Simulation summary

HSE06 run on Ag2S (space group Cmcm) finished: computed bandgap energy = 1.68 eV; vs measured: Ag2S (P21/c): band gap 0.92 eV (powder, diffuse reflectance spectroscopy)
G0W0@r²SCAN run on BiAsO4 (space group I4_1/amd) finished: computed E_g,dir − E_g (G0W0, no excitonic effects) = 0.06 eV
r²SCAN+rVV10 run on Ba2PdBi (space group Fm-3m) finished: net spin moment = 0.00 Bohr magnetons per atom
r²SCAN+rVV10 run on (10-1) CsTlF2 surface (space group P2_1/m) finished: ionization energy = 4.95 eV
PBE run on BaOs2P2 (space group I4/mmm) finished: E_f = -0.69 eV per atom
Our DFT code (r²SCAN) run on TaC–HfO2–SiO2 heterostructure with 2.6 nm of HfO2, 0.4 nm of SiO2 and an oxygen plane hosting 2 N finished: threshold voltage = 0.00467 V, log10 of the gate leakage current density = -4.36 A/cm², channel sheet charge density = 12.5 10¹²/cm², gate effective work function = 4.21 eV
VASP (PBEsol with hybrid band edges) run on zinc-doped GaAs with a dopant concentration of 10^18.8 cm⁻³, annealed at 475 °C after growth at 475 °C, an anion share of 0.33 and a hydrogen partial pressure of 10^−1 bar finished: log₁₀ of the valence-band hole concentration in cm⁻³ = 18.80, acceptor transition level relative to the VBM = 0.0223 eV, dopant chemical potential relative to saturation = 0.0301 eV
r2SCAN run on PbGeF6 (space group R-3) finished: computed bandgap energy = 6.23 eV
r2SCAN run on BaNbF6 (space group R-3m) finished: cell volume per atom = 15.2 Å³ per atom
r2SCAN run on Mg3O2(OH)2 (space group R-3m) finished: calculated density = 3.02 g/cm³, energy above the convex hull of competing phases = 15 meV atom⁻¹, E_coh per atom = 4.70 eV per atom
r2SCAN run on (010) TiAs2 surface (space group Pnnm) finished: surface energy σ = 1.00 J/m²
learned potential, on a structure that it relaxed and DFT didn't run on (112) LaPt2P2 surface (space group P4/nmm) finished: machine-learning force field (MLFF) adsorption energy ΔE_ads of H at a geometry relaxed only with the MLFF = -0.28 eV, ML-potential ΔE_ads(CH3) on the ML-relaxed, not DFT-relaxed, structure = 0.15 eV, machine-learning force field (MLFF) ΔE_ads(H) − ΔE_ads(CH3) after MLFF relaxation with no DFT refinement = -0.43 eV
B3LYP-D3(BJ) run on SiHMe(NMe2)2, 100 °C finished: reaction energy (oxide surface) = -0.80 eV
r2SCAN run on RbAcS2 (space group R-3m) finished: cell volume per atom = 33.1 Å³ per atom
r²SCAN+rVV10 run on BiInF8 (space group P6222) finished: net spin moment = 0.00 Bohr magnetons per atom
r²SCAN+U run on NaBiO3 (space group R3c) finished: E_f = -1.32 eV per atom
PBE run on (130) Th3CN2 surface (space group Immm) finished: workfunction = 1.91 eV
r²SCAN+rVV10 run on Na3YBr6 (space group Fddd) finished: E_f = -1.93 eV per atom
r2SCAN run on MgCuSn (space group P4/nmm) finished: cell volume per atom = 19.3 Å³ per atom; vs measured: MgCuSn (F-43m): volume 20.09 Å³/atom (diffraction)
r2SCAN run on CsLi3F4 (space group P-62c) finished: net spin moment = 0.00 Bohr magnetons per atom
Our DFT code (PBEsol) run on Si: silicon with 1 C, 2 O and 1 H added, and 1 Si removed, structure 2ef17a finished: total energy change from the initial state = 1.15 eV
VASP (PBEsol with hybrid band edges) run on cadmium-doped GaSe with a dopant concentration of 10^16.5 cm⁻³, grown at 530 °C and anion share 1 finished: log₁₀ of the valence-band hole concentration in cm⁻³ = 16.04, acceptor transition level relative to the VBM = 0.177 eV, log10 of the compensating charge concentration in cm⁻³ = 15.33, dopant chemical potential relative to saturation = 0.133 eV
Our DFT code (r²SCAN) run on magnesium-doped InP with a dopant concentration of 10^17.8 cm⁻³, grown at 950 °C and anion share 0.7 finished: log₁₀ of the valence-band hole concentration in cm⁻³ = 17.74, acceptor transition level relative to the VBM = 0.0331 eV, log10 of the compensating charge concentration in cm⁻³ = 13.49, dopant chemical potential relative to saturation = -0.758 eV
Our DFT code (PBEsol) run on HfO2: the (−111) surface of monoclinic HfO2 with 1 C, 2 F and 3 H added, structure 6ebe89 finished: total energy change from the initial state = -1.40 eV
r²SCAN+U run on CrVO5 (space group Pmn21) finished: computed bandgap energy = 1.70 eV
r2SCAN run on MgIrSn (space group P4/nmm) finished: net spin moment = 0.00 Bohr magnetons per atom
r2SCAN run on LaMg2Si2 (space group P4/mmm) finished: cell volume per atom = 21.6 Å³ per atom
r2SCAN run on KZnP (space group P6_3/mmc) finished: E_f = -0.59 eV per atom
r2SCAN run on LuPtIn (space group P-62m) finished: E_f = -1.09 eV per atom
r²SCAN+rVV10 run on CsAgCu2S2 (space group C2/m) finished: cell volume per atom = 27.3 Å³ per atom
r²SCAN+rVV10 run on UV2O8 (space group C2/m) finished: calculated density = 6.00 g/cm³, energy above the convex hull of competing phases = 53 meV atom⁻¹, E_coh per atom = 6.24 eV per atom; vs measured: UV2O8 (orthorhombic, Pnma): density 4.43 g/cm³ (experimental density)
the study of doping limits (r²SCAN, against HSE06's band edges) run on Ba2H2Te (space group I4/mmm) finished: E_F − E_V at the p-type doping limit = 1.65 eV, E_C − E_F at the n-type doping limit = -1.04 eV, larger of the n-type and p-type doping limits = 1.65 eV